DFT results

HP3-silicon(IV) sulfide by PBEsol+D3(BJ) (remark: doubtful: it includes the strain energy of another functional's geometry) => ΔEf -0.7 eV/atom; vs experiment: SiS2 (Ibam): formation enthalpy = -250.6 kJ/mol (298 K)
Mo2WSe6 in Cm, point defect As(Se) (site 4 of 6), 1 in 18 by PBE+rVV10L => theoretical maximum gap around the Fermi energy 0.618 eV, theoretical HOMO-LUMO gap 0.000 eV
In3GaP4 in R3m, neutral Ga vacancy, 32-atom cell, from the pure elements by PBEsol (remark: doubtful) => ΔEf 4.0 eV
MgBeO2 in P3m1, (11-20) surface, 13.5 Å film by HSE06@PBE => theoretical band-gap energy 5.0 eV
K3ClI2 in C2/m, under +2.4% of biaxial strain in the (11-20) plane (on the ordered crystal's own axes) by r2SCAN => theoretical maximum gap around the Fermi energy 4.352 eV, theoretical HOMO-LUMO gap 4.352 eV
La4N2S3 in Pnnm, (100) surface, 10.2 Å film by r2SCAN+D3(BJ) => ionization potential 4.4 eV
TlBaSiH in P3m1, (11-20) surface plane, 4.5 Å film by HSE06@PBE => electron affinity (EA) 3.1 eV
stannous sulfide in Pnma by LDA => theoretical band-gap energy 0.6 eV; vs experiment: band gap = 1.06 eV (single crystal, XPS and inverse photoemission)
Al2PAs in R3m by RPBE => conduction-band effective mass 0.33 m₀
β-trisilicon tetranitride, (0001) surface plane, 7.3 Å film by MS2 => electron affinity (EA) 3.7 eV; vs experiment: Si3N4 (amorphous): electron affinity = 2.1 eV
Si5GeN8 in I-4 by r2SCAN => compression modulus 264 GPa
W2SSe3 in P3m1 by HSE06@PBE => theoretical maximum gap around the Fermi energy 1.278 eV, theoretical HOMO-LUMO gap 1.278 eV